Li7SbO6 (space group No. 146) was studied in DFT-HSE06, where its calculated direct gap E_g^dir equals 5.74 eV.
Within DFT-PBE, the manganese iron boride MnFe3B4 (space group No. 6) is found to have an average volume per atom of 8.1 Å³ per atom.
the rubidium lutetium telluride RbLuTe2 (space group No. 166) was studied in r2SCAN+rVV10, where its crystal density equals 6.04 g/cc, its E_compound − E_competing phases equals -121 meV/atom and its cohesive energy equals 4.17 eV per atom.
ReBrCl3 (space group No. 71) was studied in r2SCAN+rVV10, where its maximum local moment m_max equals 0.99 Bohr magnetons, its magnetisation μ_0M equals 0.00 T and its energy by which FM order is favored over the best competing order equals -69 meV per magnetic atom.
GdZnPO (space group R-3m) was studied in DFT-HSE06, where its formation energy per atom equals -1.96 eV per atom.
SrSiTeO6 (space group No. 149) was studied in DFT-HSE06, where its average volume per atom equals 12.8 Å³ per atom.
Within PBEsol+DMFT at 600 K with a fixed double counting, the zirconium manganese arsenide ZrMn4As2 (space group No. 136) (double counting: fixed, kelvin: 600) is found to have a smaller of the magnetic-ion shares of the valence and conduction band edge states in DMFT, taken as 0 when no gap exists or a wide band sets it of 0.0 %.
the lanthanum platinum antimonide LaPt5Sb (space group No. 166) was studied in DFT-r2SCAN, where its net magnetic moment μ equals 0.00 μB/atom.
intermetallic SrPtSn (space group No. 62) was studied in DFT-PBE, where its average volume per atom equals 24.9 Å³ per atom. When it is measured, the volume is 23.97 Å³/atom (diffraction).
Within DFT-r2SCAN, intermetallic PtAuIn3Al (space group No. 129) is found to have a crystal density of 9.87 g/cc, an E_compound − E_competing phases of 31 meV/atom, a cohesive energy of 3.85 eV per atom and an electronic DOS g(E_F) of 0.34 per eV per atom.
Within DFT-r2SCAN, ZrCoGa5 (space group P4/mmm) is found to have a net magnetic moment μ of 0.00 μB/atom.
Within DFT-HSE06, RbYS2 (space group R3m) is found to have a net magnetic moment μ of 0.00 μB/atom.
Within DFT-r2SCAN, intermetallic HfNi3Al2 (space group No. 164) is found to have a formation energy per atom of -0.61 eV per atom.
Within DFT-PBE, the technetium iron antimonide Tc2FeSb (space group No. 225) is found to have a formation energy per atom of 0.15 eV per atom.
intermetallic Mn3Fe5Co8 (space group No. 123) was studied in DFT-r2SCAN, where its average volume per atom equals 11.5 Å³ per atom.
the chromium iron cobalt silicide CrFeCoSi (space group No. 216) was studied in DFT-PBE, where its average volume per atom equals 11.0 Å³ per atom.
the nickel gold fluoride Ni2AuF6 (space group No. 12) was studied in r2SCAN+U, where its net magnetic moment μ equals 0.33 μB/atom.
β-SrHfS3 was studied in DFT-r2SCAN, where its formation energy per atom equals -2.09 eV per atom.
Within DFT-HSE06, BiBO3 (space group No. 5) is found to have a calculated direct gap E_g^dir of 4.85 eV.
Within r2SCAN+rVV10, the palladium tin phosphide Pd3Sn2P2 (space group No. 166) is found to have a net magnetic moment μ of 0.00 μB/atom.
Within r2SCAN+rVV10, the cesium sodium tantalum telluride Cs2NaTaTe4 (space group No. 121) is found to have a formation energy per atom of -0.93 eV per atom.
the lanthanum titanium oxide La2Ti2O7 (space group No. 36) was studied in DFT-r2SCAN, where its net magnetic moment μ equals 0.00 μB/atom.
the vanadium nickel boride VNiB3 (space group No. 63) was studied in DFT-r2SCAN, where its net magnetic moment μ equals 0.00 μB/atom.
Within PBEsol, fully quasi-harmonic, Mg2Ge3O6(OH)4 (space group No. 1) is found to have a direction-averaged CLTE (PBEsol, full QHA, T = 300 K) of 8.9 ppm/K.